intermetallic LiGaSn (Fmmm) was studied in BEEF-vdW (remark: doubtful: it relaxed to a cell whose proportions differ from the given one's by over 8%), where its computed electronic band gap equals 0.00 eV.

Within hybrid DFT (HSE06), AgSbO3 (C2/m) is found to have a computed electronic band gap of 1.91 eV. In experiments on AgSbO3 (phase not stated), the band gap is 2.3 eV.

Within PBEsol+D3, ordered Cd0.25Hg0.75Te (I-42m) (pressurized to 1 GPa) is found to have a computed electronic band gap of 0.00 eV.

Within DD-RSH-CAM, ordered Sr0.5Ba0.5O2 (C2) (keeping the SrCaO4 lattice) is found to have a computed electronic band gap of 6.08 eV.

Within PBEsol+DMFT, the titanium vanadium carbide TiVC (Cmmm) is found to have a computed electronic band gap of 0.00 eV.

YSeCl (F-43m) was studied in hybrid DFT (HSE06), where its computed electronic band gap equals 3.43 eV.

double perovskite Cs2AgTlCl6 was studied in hybrid DFT (HSE06), where its computed electronic band gap equals 0.76 eV. Experimentally, Cs2AgTlCl6 (Fm-3m) has a band gap of 2.0 eV.

Al4PAs2Sb (R3m) (uniaxial strain ε = +1% along [0001]) was studied in DFT (r2SCAN), where its computed electronic band gap equals 0.70 eV.

Within MS-B86bl, LaTlSe2 (R-3m) is found to have a computed electronic band gap of 1.93 eV.

intermetallic PdCu3 (I4/mmm) was studied in hybrid DFT (HSE06), where its computed electronic band gap equals 0.00 eV. Experimentally, PdCu3 (Fm-3m) has a band gap of 0 eV (a metal, no gap).

Within hybrid DFT (HSE06), the indium gallium oxide InGaO3 (Pcca) (keeping the BiGaO3 lattice) is found to have a computed electronic band gap of 2.30 eV. As measured, unstrained InGaO3 (β-Ga2O3 type, C2/m) has a band gap of 3.3 eV (approximate).

Within hybrid DFT (HSE06), B2NP (P3m1) (pressurized to 16 GPa) is found to have a computed electronic band gap of 0.59 eV.

Within HSE06+D3(BJ), YAuSTe (R-3m) is found to have a computed electronic band gap of 0.56 eV.

Within DFT (LDA), Pb7SSe5Te (R3m) is found to have a computed electronic band gap of 0.23 eV.

the zinc cadmium telluride ZnCd2Te3 (Cmc21) was studied in HISS+SOC, where its computed electronic band gap equals 1.78 eV.

Within hybrid DFT (HSE06), Mg3SnSe4 (I-42m) is found to have a computed electronic band gap of 1.66 eV.

Within DFT (r2SCAN), the copper sulfide CuS (F-43m) is found to have a computed electronic band gap of 0.00 eV.

Within HSE12s, intermetallic PtCu3 (R-3m) (keeping the PtNi3 lattice) is found to have a computed electronic band gap of 0.00 eV. Experiment gives unstrained PtCu3 (disordered fcc (A1), Fm-3m) a band gap of 0 eV (metallic, no gap).

Within DFT (LDA), the tin molybdenum sulfide SnMoS4 (R3m) (remark: doubtful: the gap is so narrow that the bands may be crossed or inverted) is found to have a computed electronic band gap of 0.02 eV.

TiTaCd2 (P4/mmm) was studied in PBEsol+SOC, where its computed electronic band gap equals 0.00 eV.

Y4ZnGa3 (P4/mmm) was studied in hybrid DFT (HSE06), where its computed electronic band gap equals 0.00 eV.

Cd2HgS3 (P63mc) was studied in DFT (LDA), where its computed electronic band gap equals 0.23 eV.

ordered Zn0.4Hg0.6Te (I-4m2) was studied in MGGAC, where its computed electronic band gap equals 1.17 eV.

ordered ReS1.5Se0.5 (Pm) was studied in HSE06+D3(BJ) (remark: doubtful), where its computed electronic band gap equals 0.49 eV.

Sc2SiTe (R3m) was studied in HISS, where its computed electronic band gap equals 0.00 eV.

Nb4CSb2P (P-3m1) was studied in OFR2, where its computed electronic band gap equals 0.00 eV.

rutile SnO2 (P42/mnm) (-0.75% biaxial strain in the (100) plane) was studied in ωB97X, where its computed electronic band gap equals 7.92 eV. In the lab, SnO2 (P42/mnm) shows a band gap of 3.5 eV (n-type electrode).

Within hybrid DFT (HSE06), intermetallic CuSnBi (P63mc) (pressurized to 1 GPa) (remark: doubtful: it relaxed to a cell whose proportions differ from the given one's by over 8%) is found to have a computed electronic band gap of 0.00 eV.

Sr2Cu2MgO2S2 (I4/mmm) was studied in OFR2, where its computed electronic band gap equals 1.76 eV.

Hg3ZnSTe3 (R3m) (-1.2% biaxial strain in the (11-20) plane) was studied in HISS, where its computed electronic band gap equals 0.82 eV.

Hf3Pt2SSe9 (P3m1) was studied in RS-DDH+SOC, where its computed electronic band gap equals 0.56 eV.

intermetallic LaTiPd2 (P4/mmm) was studied in hybrid DFT (HSE06), where its computed electronic band gap equals 0.00 eV.